Simulation summary

With r²SCAN, we obtain for Cs₂Mn₃S₄ in #72 a net magnetization of 0.0 μ_B/atom.
Calculations on LaMg2Ni in Cmcm with r²SCAN yield an incompressibility of 53 GPa.
Calculations on CeFe₄B₄ in #86 with r²SCAN yield a net magnetization of 0.0 μ_B/atom.
With the RPA on formation and cohesion (on r2SCAN's orbitals), we obtain for NiGa2 in I4/mmm a RPA atomization energy per atom of 3.56 eV per atom and a RPA-calculated E_form of -0.323 eV per atom.
Calculations on D022 TaAl3 in I4/mmm with r²SCAN yield a shear modulus of 115 GPa and a tensile modulus of 272 GPa.
With r²SCAN, we obtain for SrLu₂O₄ in #62 an E_form of -3.6 eV per atom.
Calculations on Ti₅S₈ in #12 with r²SCAN yield an average voltage vs. Li down to 0.05 V of 0.96 V, a specific capacity for lithium down to 0.05 V of 865 mAh/g and a relative volume change upon reaction with lithium down to 0.05 V of 92 %.
With AFQMC on the volume (with the RPA's size correction), we obtain for α-AgGaO₂ in #166 an AFQMC bulk modulus of 153.7 GPa, a V_0 (AFQMC) of 12.06 A^3/atom and a relative AFQMC correction to the equilibrium volume of 1.9 %. Experiment gives AgGaO2 (R-3m) a bulk modulus of 172 GPa (delafossite, powder, high-pressure X-ray diffraction). Experiment gives AgGaO2 (Pna21) a volume of 13.59 Å³/atom (293 K, diffraction).
Calculations on HfMoN₂ in #62 with HSE06 yield an E_form of -1.2 eV per atom.
Calculations on the Ge₅Si₁₁(11̄0) surface in #1 with r²SCAN (remark: may be polar) yield an E_surf of 1.5 J/m^2.
With r²SCAN, we obtain for ScIn in #123 a mean atomic volume of 22 A^3/atom.
Calculations on Na2La2PtO6 in C2 with the RPA on the bulk modulus (on PBEsol's orbitals) yield a B_RPA of 118.1 GPa.
With OFR2, we obtain for Ti3Pd in Pm-3n a net magnetization of 0.0 μ_B/atom.
Calculations on Ba2TeF2 in I4/mmm with HSE06 yield a calculated smallest valence-to-conduction band separation at the same k-point of 3.20 eV and a calculated energy gap including spin-orbit interaction of 2.91 eV.
With r²SCAN, we obtain for V10Ge3Si3 in Fmm2 a shear modulus of 123 GPa and a tensile modulus of 292 GPa.
Calculations on the (201) surface of RaPd3P2 in C2/m with r²SCAN yield an E_surf of 0.7 J/m^2.
Calculations on the Ti₃InO(011) surface in #63 with r²SCAN yield an E_surf of 1.8 J/m^2.
Calculations on AgCuZnGeTe₄ in #82 with r2SCAN+rVV10, quasi-harmonic to first order yield a r²SCAN linear thermal expansion coefficient α_c at 300 K of 4.3 ppm/°C.
Calculations on CaCN2 in R-3m with derived from r2SCAN and from AFQMC on cohesion (with the RPA's size correction) yield a volumetric cohesive energy from auxiliary-field quantum Monte Carlo of 0.394 eV/Å³.
With r²SCAN, we obtain for RbLiZn₃O₄ in #8 a calculated band gap E_g of 2.3 eV.
With the RPA on formation and cohesion (on r2SCAN's orbitals), we obtain for LiSnF₅ in #15 a RPA atomization energy per atom of 3.97 eV per atom.
Calculations on C49 TiSi₂ in #63 with revTPSS yield a net magnetization of 0.0 μ_B/atom.
Calculations on NbFeSi in #62 with PBEsol+DMFT at 600 K with a fixed double counting yield a percentage of magnetic-ion-derived states at the poorer edge of the DMFT gap E_g, reported as 0 if E_g is zero or set by a wide band of 0.00 %.
With r²SCAN, we obtain for the YNi₄Ga₆(112̄1) surface in #187 (treated as non-magnetic) an E_surf of 1.4 J/m^2.